How well do first-principles methods describe carlinite (Tl2S)?

Volume: calculated: SCAN 30.09 Å³/atom; DFT-r2SCAN 30.61 Å³/atom; r2SCAN-L 31.57 Å³/atom; r2SCAN+rVV10 28.85 Å³/atom; DFT (LDA) 26.57 Å³/atom; DFT-HSE06 32.19 Å³/atom; optB86b-vdW 29.49 Å³/atom; DFT-PBE 32.88 Å³/atom; r2SCAN+D4 29.61 Å³/atom; revTPSS 28.98 Å³/atom; revPBE+D3 29.13 Å³/atom; DFT-PBEsol 28.27 Å³/atom; BLYP 71.43 Å³/atom; PBE0 32.06 Å³/atom | measured: 28.71 Å³/atom (diffraction); 28.91 Å³/atom (diffraction)
Lattice constant a: calculated: DFT-r2SCAN 12.35 Å; DFT (LDA) 11.92 Å; MS2 12.22 Å; HSE06+D3 12.01 Å; r2SCAN-L 12.43 Å; r2SCAN+rVV10 12.19 Å; DFT-PBEsol 12.14 Å; r2SCAN0 12.26 Å; r2SCAN+D4 12.26 Å; rev-vdW-DF2 12.39 Å; optB88-vdW 12.51 Å; DFT-PBE 12.63 Å; HSEsol 12.09 Å; PBE+D3 12.32 Å | measured: 12.2 Å (diffraction)
Density: calculated: r2SCAN+rVV10 8.46 g/cm³ | measured: 8.39 g/cm³ (carlinite)